- K2Sb4O11 (C2/m, monoclinic): r2SCANh calculated band gap 3.84 eV
- Sr3Ga2O6 (R-3c): DFT-HSE06 calculated band gap 4.57 eV
- zinc-blende InP (F-43m, cubic): r2SCANh calculated band gap 1.52 eV [measured: band gap 1.35 eV (300 K)]
- orthorhombic MgGeN2 (Pna21, orthorhombic): G0W0 with spin-orbit coupling calculated band gap 4.63 eV [measured: MgGeN2 (Pna21): band gap 4.28 eV (film, optical transmittance)]
- KSrNb2O6F (Immm): DD-r2SCANH with spin-orbit coupling calculated band gap 4.71 eV
- Y2Ga3 (I4/mmm, tetragonal): DFT-r2SCAN calculated band gap 0.00 eV
- sulvanite Cu3NbTe4 (P-43m, cubic): DD-r2SCANH with spin-orbit coupling calculated band gap 1.50 eV
- CdGa4Sb4S (R3m, rhombohedral): HSE06+D3 calculated band gap 0.87 eV
- Lu3CuGeSe7 (P63, hexagonal): DFT-HSE06 calculated band gap 1.91 eV
- MgSiAsP (I212121, orthorhombic): DD-r2SCANH with spin-orbit coupling calculated band gap 2.06 eV
- Ba2SiO4 (I4/mmm, tetragonal): r2SCAN0 calculated band gap 5.43 eV
- ThHf2N4 (Cmcm, orthorhombic): DFT-HSE06 calculated band gap 0.44 eV
- ZrTe4 (P21/m): DFT-HSE06 calculated band gap 0.62 eV
- Sc2Se2S (C2/m, monoclinic): DFT-HSE06 calculated band gap 1.53 eV
- Zn3Al2SeS5 (Cm, monoclinic): DD-RSH-CAM with spin-orbit coupling calculated band gap 3.90 eV
- Li2CaGeO4 (I-42m): DFT-HSE06 calculated band gap 6.21 eV
- Ga2AlN3 (Imm2): DD-r2SCANH with spin-orbit coupling calculated band gap 4.42 eV [measured: Ga2AlN3 (alloy, P63mc): band gap 4.09 eV (film, photoluminescence peak)]
- GaSiO3 (P-31m): DFT-HSE06 calculated band gap 5.21 eV
- cubic La2O3 (Ia-3): DFT-HSE06 calculated band gap 4.93 eV [measured: La2O3 (C-form, Ia-3): optical gap 5.6 eV (film, onset of strong absorption, UV absorption edge)]
- Hf2ZrN4 (Cmcm, orthorhombic): G0W0 with spin-orbit coupling calculated band gap 0.69 eV
- Li3GaSiO5 (Pna21): DD-RSH-CAM with spin-orbit coupling calculated band gap 8.22 eV
- LaCoGe (P4/nmm, tetragonal): DFT-r2SCAN calculated band gap 0.00 eV
- Cu2ZnSiTeSe3 (Cm, monoclinic): DD-RSH-CAM with spin-orbit coupling calculated band gap 1.62 eV
- ZnBe2Te3 (Cc): HSEsol calculated band gap 2.60 eV